According to DFT (r2SCAN), Ge on the Al site (Ge_Al) (site 4 of 4) in Al4GaIn2P7 [#8] (site fraction 1/8) has a lattice constant a of 17.14 Å, a unit-cell parameter b of 3.980 Å, a unit-cell parameter c of 9.680 Å, a mean dopant-site bond length (CN = 4) of 2.415 Å and an atomic volume change ΔΩ/Ω0 of 0.311 %.
According to SCAN+rVV10, the (10-10) Pt3SrSi2 surface [#194] (7.2 Å slab) (remark: doubtful: it includes the strain energy of another functional's geometry) has a surface energy σ of 1.8 J/m2.
At the HSE12 level, a neutral Se vacancy defect (Vac_Se) in NbZrSe2Te2 [#10] (periodic cell with 24 atoms) shows a D(E) averaged from about 0.4 eV below to about 0.4 eV above EF of 0.277 states/eV per atom.
At the hybrid DFT (HSE06) level, Pb substituting for Ga in chalcopyrite CuGaS2 [I-42d] (1 in 8) (remark: doubtful: a missing or small moment may come from starting with too little spin, or none) shows a calculated maximum gap around the Fermi energy of 1.156 eV and a calculated highest occupied to lowest unoccupied eigenvalue gap of 0.000 eV. In experiments on undoped CuGaS2 (chalcopyrite, I-42d), the band gap is 2.43 eV.
At the rVV10 level, a nanosheet of WSSe [#6] (layer count 4) (remark: doubtful) shows an EA of 4.2 eV.
According to DFT (r2SCAN), the (110) surface of Au3In3Sn2 [Pmm2] (4.8 Å film) has a D(E) averaged from about 0.2 eV below to about 0.2 eV above EF of 0.415 states/eV per atom.
According to SOGGA, Sn substituting for Ni in La2CoNiO6 [R-3] (1 in 4) (remark: doubtful: the moment doesn't fit the electron count, so bands are partly filled on this k-mesh) has a cell spin magnetic moment of 7.703 μB and a maximum site-projected spin moment of 1.256 μB.
At the DFT (r2SCAN) level, the (110) GaCo2Ta surface [#225] (4.2 Å slab) shows a D(E) averaged from about 0.2 eV below to about 0.2 eV above EF of 0.920 states/eV per atom, a spin polarization around the Fermi energy of 15.18 % and a maximum site-projected spin moment of 0.745 μB.
At the hybrid DFT (HSE06) level, a neutral Ag vacancy defect (Vac_Ag) (5-fold site) in Sn4AlAg3Ca2 [#115] (periodic cell with 30 atoms) shows a D(E) averaged from about 0.4 eV below to about 0.4 eV above EF of 0.226 states/eV per atom.
According to hybrid DFT (HSE06), neutral In on the Se site (In_Se) in In3SbSe2 [#139] (periodic cell with 30 atoms) has a D(E) averaged from about 0.4 eV below to about 0.4 eV above EF of 0.239 states/eV per atom.
At the HSEsol level, the (100) Al2Ag2Ba surface [#129] (6.9 Å slab) (remark: doubtful: it includes the strain energy of another functional's geometry) shows a surface energy σ of 0.8 J/m2.
According to PBEsol+D3(BJ), the (010) GaIn4As3Sb2 surface [#8] (4.4 Å slab) has a valence band maximum below the vacuum level of 4.9 eV.
According to WC, a neutral Ru vacancy defect (Vac_Ru) in Ag2RuSc3 [#123] (relative to the pure elements, supercell of 24 atoms) (remark: doubtful: it includes the strain energy of another functional's geometry) has a ΔEf of 2.2 eV.
According to hybrid DFT (HSE06), a neutral Zn vacancy defect (Vac_Zn) in ZnCdMg2O4 [#123] (relative to the pure elements, supercell of 32 atoms) (remark: doubtful: it includes the strain energy of another functional's geometry) has a ΔEf of 4.9 eV.
According to HISS, Ga3AuLa3Ge2 [#189] has a D(E) averaged from about 0.2 eV below to about 0.2 eV above EF of 0.393 states/eV per atom.
At the hybrid DFT (HSE06) level, Mg2SiO4 [#70] shows a calculated bandgap energy of 6.0 eV. When Mg2SiO4 (forsterite, olivine, Pnma) is measured, the band gap is 8.8 eV (approximate).
At the PBEsol+DMFT level, the (100) NiTlO3 surface [#62] (5.3 Å slab) shows a maximum long-time d-shell magnetic moment in the paramagnetic phase of 0.963 μB and a max. instantaneous d moment of 1.380 μB.
According to hybrid DFT (HSE06), a neutral S vacancy (site 2 of 3) in a sheet of Hf2PtS3Se3 (27-atom cell) has an EA of 5.5 eV.
At the hybrid DFT (HSE06) level, the (11-20) Bi2CdK4 surface [#166] (6.1 Å slab) shows a surface energy σ of 0.2 J/m2.
According to rVV10, a neutral Se vacancy defect (Va_Se) (next to 1 Mo and 2 V) in VMoSe4 [#51] (relative to the pure elements, supercell of 24 atoms) has a ΔEf of 2.2 eV.
According to hybrid DFT (HSE06), neutral Mg on the Ag site (Mg_Ag) in ZnAg2Y3Mg3 [#157] (periodic cell with 27 atoms) has a D(E) averaged from about 0.4 eV below to about 0.4 eV above EF of 0.593 states/eV per atom.
According to HSE12s, the (100) surface of Zn5S2Te3 [I-4m2] (8.2 Å film) has a valence band maximum below the vacuum level of 5.7 eV.
At the PET-MAD-S 1.6 (machine-learned potential) level, the (101) NaPoSe2 surface [#141] (5.3 Å slab) shows a surface energy σ of 0.3 J/m2.
At the DFT (r2SCAN) level, a neutral Ta-on-V antisite in VTaO4 [C2/m] (36-atom cell) shows a cell spin magnetic moment of 12 μB and a maximum site-projected spin moment of 1.887 μB.
At the r²SCAN+D3(BJ) level, I on the S site (I_S) (site 1 of 3) in ordered HfS0.6Se1.4 [#156] (site fraction 1/9) (remark: doubtful: the moment doesn't fit the electron count, so bands are partly filled on this k-mesh) shows a cell spin magnetic moment of 0.519 μB and a maximum site-projected spin moment of 0.098 μB.
According to optPBE-vdW, neutral W on the Ta site (W_Ta) (14-fold site) in WTa8 [#139] (periodic cell with 27 atoms) has a D(E) averaged from about 0.4 eV below to about 0.4 eV above EF of 1.177 states/eV per atom.
At the HSEsol level, the (110) surface of In2AsSb [Pmc21] (7.7 Å film) shows an EA of 3.9 eV.
At the DFT (PBEsol) level, Pd2Mg [#62] shows a D(E) averaged from about 0.4 eV below to about 0.4 eV above EF of 0.396 states/eV per atom.
At the DFT (r2SCAN) level, a thin film exposing the (001) face of MnSnAgTe3 (thickness: approx. 9 Å, indexing: ordered cell) shows a WF of 5.0 eV.
At the SevenNet-0 (machine-learned potential) level, IrRuO4 [#109] shows a VRH shear modulus G of 58.88 GPa, an E_VRH of 163.2 GPa, a C11 of 380.1 GPa, a C12 of 66.76 GPa, a C13 of 241.7 GPa and a C33 of 436.3 GPa.
At the DFT (PBEsol) level, AgPd6Mn2 [#12] (remark: not the ground state) shows a net magnetic moment μ of 1.0 Bohr magnetons per atom.
According to SevenNet-l3i5 (machine-learned potential), PdFeYSi2 [#119] has a compression modulus of 128 GPa.